Calculated properties

DFT (PBEsol) predicts that BrIKRb (P4/mmm, tetragonal) has a calculated direct band gap of 3.989 eV.

hybrid DFT (HSE06) gives the sodium lead iodide Na2PbI4 (Imma, orthorhombic) a calculated direct band gap of 2.040 eV and an orientationally averaged effective hole mass (harmonic average) of 0.183 m₀.

mBEEF predicts that MgPb3S2SeTe (P1, triclinic) (under an applied pressure of 0.5 GPa) has a calculated direct band gap of 1.493 eV.

hybrid DFT (HSE06) gives CaO3Se (P21/c, monoclinic) a calculated direct band gap of 6.051 eV.

hybrid DFT (HSE06) gives SSeTi (I212121, orthorhombic) (uniaxial strain ε = +2% along [010]) a calculated direct band gap of 2.217 eV.

GW (G0W0@r²SCAN) gives BaO6SbScSr (R3, rhombohedral) (in the BaSrScBiO6 lattice) a calculated direct band gap of 5.501 eV.

evGW0@r²SCAN predicts that Hf2TiSe6 (R-3) (on the lattice of Hf2ZrSe6) has a calculated direct band gap of 1.950 eV.

DD-r²SCANH gives Bi2S2Te (R3m, rhombohedral) a calculated direct band gap of 0.917 eV.

GW (G0W0@r²SCAN) predicts that HfSSe7Sn3 (Cm, monoclinic) (uniaxial ε_[010] = +1%, ε⊥ = 0) has a calculated direct band gap of 1.108 eV.

M06-SX gives CdBe4S3Te2 (Imm2) (+1.12% shear strain between [001] and [100]) a calculated direct band gap of 2.206 eV.

LAK predicts that Al2As3Ga5Sb4 (R3m, rhombohedral) (in the Ga5Al2P3Sb4 lattice) has a calculated direct band gap of 0.189 eV.

Experimentally, In2O3 (cubic, Ia-3) has a band gap of 2.8 eV. hybrid DFT (HSE06) predicts that In2O3 (C2/m) has a calculated direct band gap of 2.169 eV.

r²SCANh gives C16H8N2 (P-1, triclinic) (under an applied pressure of 1.5 GPa) a calculated direct band gap of 2.066 eV.

In the lab, unstrained BaNb2O6 (C2221) shows a band gap of 3.84 eV (powder, diffuse reflectance). mTASK gives the barium niobium oxide BaNb2O6 (Pmma, orthorhombic) (biaxially strained by +2.4% in the (001) plane) a calculated direct band gap of 3.395 eV.

DD-r²SCANH gives C7H9N (Fdd2, orthorhombic) (under an applied pressure of 0.5 GPa) a calculated direct band gap of 7.073 eV.

hybrid DFT (HSE06) predicts that the barium titanium oxide Ba6TiO8 (Fm-3m, cubic) has a calculated direct band gap of 3.372 eV, a Voigt–Reuss–Hill shear modulus of 43.50 GPa, a VRH-averaged elastic modulus E of 111.2 GPa, an elastic stiffness constant C12 of 53.40 GPa, an elastic stiffness constant C44 of 42.60 GPa and a VRH Poisson's ratio of 0.278.

rev-vdW-DF2 gives C22H12N2O2S (P-1, triclinic) (under an applied pressure of 4 GPa) a calculated direct band gap of 0.574 eV.

rev-vdW-DF2 gives Al6S3Se2Te (P3m1, trigonal) (in the Ga6TeSe2S3 lattice) a calculated direct band gap of 1.028 eV.

hybrid DFT (HSE06) gives the scandium telluride Sc2Te3 (Fddd, orthorhombic) (+1.5% equibiaxial strain in (100), other strain components zero) a calculated direct band gap of 0.804 eV, an E(ε) − E(0) of 3.886 meV/atom and an avg. in-plane stress (+ = tension) of 1.317 GPa.

DFT (PBEsol) gives the scandium indium aluminum nitride Sc3InAl2N6 (Amm2, orthorhombic) (uniaxial strain ε = -1.2% along [010]) a calculated direct band gap of 0.693 eV.

DFT (PBEsol) gives Pb2LiCuS2F2 (P-4m2) (-3.6% biaxial strain in the (001) plane, other dimensions held) a calculated direct band gap of 1.558 eV.

HSE06+D3 predicts that CFN (Imm2) has a calculated direct band gap of 7.849 eV and an orientationally averaged effective hole mass (harmonic average) of 4.501 m₀.

hybrid DFT (HSE06) predicts that BrHOSr (P63mc, hexagonal) (in the SrHOCl lattice) has a calculated direct band gap of 6.158 eV and an orientationally averaged effective hole mass (harmonic average) of 1.364 m₀.

HSEsol predicts that C6H18N8O6S2 (P-1) (-3.6% biaxial strain in the (001) plane) has a calculated direct band gap of 4.165 eV.